Mg₂Hg₂SeTe₃ (P3m1), with the lattice vectors of Cd₂Hg₂SeTe₃
functional: r2SCAN
lowest Γ-point phonon frequency excluding acoustic modes (imaginary reported as negative): 20.31 cm-1

tetragonal BaO₂ (I4/mmm), under biaxial strain of -3% in the (110) plane
functional: HSE06
lattice strain perpendicular to the (110) planes: 2.040 %

SrO₂ (C2/c)
functional: PBEsol
average lattice thermal conductivity at room temperature: 4.513 W/m·K
average κL at room temperature (isotopically pure): 4.521 W/m·K

RuFeP4 (P2/m)
functional: SevenNet-0 (machine-learned potential)
V/N: 14 Å³/atom

Fe₃Si (Fm3̄m), uniaxial strain ∥ [110]: -1.2%
functional: HSE06
remark: doubtful: the reference from which the result counts may be unsound
strain-induced change in total energy: -40.90 meV/atom
applied uniaxial stress (σ > 0 for tension): 9.566 GPa

Fe₅Al₃ (Im3̄m)
functional: r2SCAN
lattice parameter a: 5.845 Å
D_calc: 5.991 g/cm^3
mean nearest-neighbor separation: 2.531 Å

LaNiIn₃ (I4̄m2)
functional: LAK
remark: doubtful: it includes the strain energy of another functional's geometry
formation enthalpy: -0.3 eV atom⁻¹

Al3N2P (I-4m2)
functional: HSE06
C33: 180.2 GPa
C44: 107.9 GPa
Hill-averaged Poisson ratio: 0.275
estimated Vickers hardness (empirical correlation): 12.35 GPa
isotropic aggregate VP: 9.445 km/s
vt (polycrystal): 5.265 km/s

ordered GaP₀.₈Sb₀.₂ (R3m)
functional: mBEEF
remark: doubtful: the gap is so narrow that the bands may be inverted
mh* (harmonic average over directions): 0.192 mₑ

PdPtIn₂ (Fm3̄m), with the lattice vectors of PdNiIn₂
functional: HSE12s
average DOS within approximately ±0.2 eV of the Fermi level: 0.246 states/eV per atom
average Fermi velocity: 13.88 10⁵ m/s

TiPtNi₂ (P4/mmm)
functional: LAK
V/N: 13 Å³/atom

Hf₂TaNbGe₂ (Immm)
functional: PBEsol
formation enthalpy: -0.7 eV atom⁻¹

Zn₃S₂Se (R3m)
functional: LDA
V/N: 20 Å³/atom

Cd₃Ga₃As₃SeS₂ (Cm)
functional: r2SCAN
electron effective mass: 0.06 mₑ

zincblende BP, uniaxial strain ∥ [001]: -0.8%
functional: optB88-vdW
remark: without LO-TO splitting
highest optical phonon frequency at Γ: 812 cm-1
measured: unstrained BP (zinc blende, F-43m): highest zone-centre phonon 794 cm⁻¹ (300 K, Raman scattering)

GeH (P-3m1), on the lattice of SiH
functional: TASK
computed smallest direct gap: 2.537 eV

DyTi₂Co₂ (I4/mmm), uniaxial strain ∥ [100]: +1.5%
functional: SevenNet-0 (machine-learned potential)
remark: doubtful: it relaxed to a cell whose proportions differ from the given one's by over 8%
strain-induced change in total energy: 1.039 meV/atom
applied uniaxial stress (σ > 0 for tension): 1.329 GPa

FeRuPt₂ (P4/mmm)
functional: HSE06
remark: doubtful
highest Gamma-point phonon wavenumber of the calculated cell: 242.9 cm-1

ordered Sn₀.₂Ge₀.₄Si₀.₄ (R3m)
functional: r2SCAN
lowest Γ-point phonon frequency excluding acoustic modes (imaginary reported as negative): 46.44 cm-1
average lattice thermal conductivity at room temperature: 42.13 W/m·K
lattice thermal conductivity κ⊥ (normal to c) at room temperature: 48.16 W/m·K
κL,c(300 K): 30.08 W/m·K
average κL at room temperature (isotopically pure): 51.34 W/m·K

Ti₂BN (Cmcm), +1.5% shear deformation between [100] and [010]
functional: PBEsol
lowest Γ-point phonon frequency excluding acoustic modes (imaginary reported as negative): 176.8 cm-1

HfNiBi (F4̄3m), (110)-plane biaxial strain: +3%, cell clamped out of plane
functional: SevenNet-0 (machine-learned potential)
strain-induced change in total energy: 26.46 meV/atom
average in-plane stress (σxx + σyy)/2 (tensile > 0): 6.500 GPa

CsRbAuI (F4̄3m)
functional: PET-MAD-S 1.6+D3(BJ) (machine-learned potential)
V/N: 41 Å³/atom

La4AlGa3 (Cm), +1% biaxial strain in the (001) plane
functional: CHGNet 0.3.0 (machine-learned potential)
remark: doubtful: it relaxed to a cell whose proportions differ from the given one's by over 8%; without LO-TO splitting
highest optical phonon frequency at Γ: 164 cm-1

VCoGe (P6₃/mmc), under biaxial strain of -0.8% in the (0001) plane
functional: r2SCAN
remark: doubtful: the average over energy may be far from the value at the Fermi level itself, and can even change the other way
average DOS within approximately ±0.2 eV of the Fermi level: 0.986 states/eV per atom

LaIrSiN (P4/nmm)
functional: r2SCAN
V/N: 17 Å³/atom

HfTaWMo (Cmm2)
functional: PET-OMat-S (machine-learned potential)
V/N: 18 Å³/atom

Rb₂SnCl₆ (R3̄)
functional: HSE06
computed smallest direct gap: 4.107 eV
measured: Rb2SnCl6 (Fm-3m): optical gap 4.42 eV (powder, diffuse reflectance)

ScGa₂AlN₄ (P4̄2m), under biaxial strain of -1.6% in the (100) plane
functional: r2SCAN
V/N: 12 Å³/atom

Cs₂K₂OBr₂ (I4/mmm), with the lattice vectors of Cs₂K₂OI₂
functional: r2SCAN
computed E_gap: 1.6 eV

Ag3SnF7 (Cm)
functional: r2SCAN
formation enthalpy: -1.9 eV atom⁻¹

BaWF₆ (Fm3̄m)
functional: rSCAN
remark: doubtful: the average over energy may be far from the value at the Fermi level itself, and can even change the other way
average DOS within approximately ±0.2 eV of the Fermi level: 1.972 states/eV per atom

Na₃In₂GaO₆ (P3̄1m), uniaxial strain ∥ [0001]: +1%
functional: r2SCAN
V/N: 12 Å³/atom